Calculated properties

[rSCAN] monoclinic GeSiSn (C2/m, no. 12), (100) in-plane biaxial strain of -1.6% (remark: doubtful: the gap is so narrow that the bands may be crossed or inverted): computed Eg (direct) = 0.565 eV
[HSE06+D3] tetragonal AsClO (P4/nmm, no. 129): atomic volume = 16.0 A^3/atom
[GGA-PBEsol] SnAuAgIn (I-4m2): D(E) averaged from about 0.2 eV below to about 0.2 eV above EF = 0.367 states/eV per atom, elastic constant C11 = 104.7 GPa, elastic constant C12 = 82.44 GPa, elastic constant C13 = 68.77 GPa, elastic constant C33 = 104.7 GPa, elastic constant C44 = -8.50 GPa
[r2SCAN+D3(BJ)-ATM] cubic Ba3GeO5 (P-43m, no. 215): computed band gap Eg = 2.93 eV
[r²SCAN] tetragonal BaInPdZn2 (I4mm, no. 107): atomic volume = 23.6 A^3/atom
[GGA-PBEsol] hexagonal Ag2AsPSr2 (P-6m2, no. 187), at 1 gigapascals (remark: without LO-TO splitting): highest optical phonon frequency at Γ = 233 cm⁻¹
[LDA] tetragonal Re3Ti5 (P4/mmm, no. 123): D(E) averaged from about 0.2 eV below to about 0.2 eV above EF = 1.253 states/eV per atom
[r2SCAN-L] rock-salt ScS (Fm-3m): atomic volume = 17.6 A^3/atom; vs experiment: volume 17.23 Å³/atom (diffraction)
[SevenNet-l3i5 (machine-learned potential)] B2 RuTi, [111] axis strained uniaxially by -4.5%: E_strained − E_unstrained = 16.51 meV atom⁻¹, σ (uniaxial, tension positive) = -8.265 GPa
[r2SCAN+rVV10] Cs4AuCuAs2 (C2/m), -0.75% uniaxial strain along [100]: E_strained − E_unstrained = 0.122 meV atom⁻¹, σ (uniaxial, tension positive) = -0.154 GPa
[GGA-PBEsol] AgCuTl2S4 (I-4): elastic constant C44 = 27.14 GPa, Poisson's ratio (Hill) = 0.366, isotropic aggregate VP = 3.703 km s⁻¹, transverse sound velocity vt of the polycrystalline aggregate = 1.704 km s⁻¹, elastic-constant Debye temperature TD = 200.2 K
[rev-vdW-DF2] CTe2 (Pa-3), at 1.5 GPa: atomic volume = 32.1 A^3/atom
[MACE-MPA-0 (machine-learned potential)] NbCuZn (Cmcm): atomic volume = 15.0 A^3/atom
[HSE] δ-Ga2O3 (remark: doubtful: it includes the strain energy of another functional's geometry): formation energy = -1.92 eV atom⁻¹; vs experiment: Ga2O3 (monoclinic, C2/m): formation enthalpy -1089.1 kJ/mol (298 K)
[SevenNet-0 (machine-learned potential)] rhombohedral BaBiO6SrTa (R3, no. 146): transverse sound velocity vt of the polycrystalline aggregate = 2.397 km s⁻¹, elastic-constant Debye temperature TD = 318.8 K
[MEAM (force field)] D022 Pd3V, +3% [100]/[001] shear strain (remark: without LO-TO splitting): highest optical phonon frequency at Γ = 275 cm⁻¹
[HSE12s] hexagonal Al3Cu2La (P6/mmm, no. 191) (remark: without LO-TO splitting): highest optical phonon frequency at Γ = 397 cm⁻¹
[B3LYP] triclinic HTeTl (P-1, no. 2), (100) in-plane biaxial strain of +1.6% (remark: doubtful: the step to a band edge, which was taken from another method's bands, may not hold here): computed Eg (direct) = 1.054 eV
[r2SCAN+SOC] TlPF6 (R-3): formation energy = -2.68 eV atom⁻¹
[SCAN] hexagonal AlHPRb (P6_3mc, no. 186), (0001) in-plane biaxial strain of -1.5%: E_strained − E_unstrained = 3.638 meV atom⁻¹, mean in-plane normal stress in the tension-positive convention = -1.789 GPa
[GGA-PBEsol] cubic CoMo3 (Pm-3n, no. 223), fixed Mo3Al cell (remark: without LO-TO splitting): highest optical phonon frequency at Γ = 266 cm⁻¹
[HSE] monoclinic LaNbO4, [001] axis strained uniaxially by +1.6%: computed Eg (direct) = 5.575 eV; vs experiment: unstrained LaNbO4 (monoclinic fergusonite, C2/c): band gap 4.35 eV (powder, UV-vis diffuse reflectance)
[HISS] tetragonal CrTa2V2W (P4mm, no. 99): computed band gap Eg = 0.00 eV
[HSE12s] tetragonal AlNbO4 (I4_1md, no. 109): elastic constant C13 = 166.2 GPa, elastic constant C33 = 513.9 GPa, elastic constant C44 = 134.0 GPa, Poisson's ratio (Hill) = 0.273, isotropic aggregate VP = 9.092 km s⁻¹, transverse sound velocity vt of the polycrystalline aggregate = 5.080 km s⁻¹
[r²SCAN] BiCrF6 (R-3) (remark: doubtful: two programs disagree under PBEsol): atomic volume = 14.6 A^3/atom
[LDA] Si4C3Ge (P-43m): D(E) averaged from about 0.2 eV below to about 0.2 eV above EF = 0.146 states/eV per atom
[SCAN] monoclinic Ge2Si2TaW (Cm, no. 8): D(E) averaged from about 0.2 eV below to about 0.2 eV above EF = 0.239 states/eV per atom
[DD-r2SCANH] tetragonal Ba2Ca2OP2 (I4/mmm, no. 139): computed Eg (direct) = 1.539 eV
[GFN1-xTB (tight binding)] tetragonal Pd7V (I4/mmm, no. 139), [110] axis strained uniaxially by +1%: E_strained − E_unstrained = 0.459 meV atom⁻¹, σ (uniaxial, tension positive) = 0.819 GPa
[SevenNet-l3i5 (machine-learned potential)] hexagonal CrIr3Mn3V (P-6m2, no. 187), [11-20] axis strained uniaxially by -2%: E_strained − E_unstrained = 2.185 meV atom⁻¹, σ (uniaxial, tension positive) = -2.833 GPa
[HSE] tetragonal Pd2YZn (P4/mmm, no. 123): compression modulus = 107 GPa
[r²SCAN] rhombohedral AlGa2InP4 (R3m, no. 160): cell parameter a = 3.935 Å, unit-cell parameter c = 38.74 Å, crystallographic density Dx = 3.884 g/cc, average nearest-neighbor distance = 2.381 Å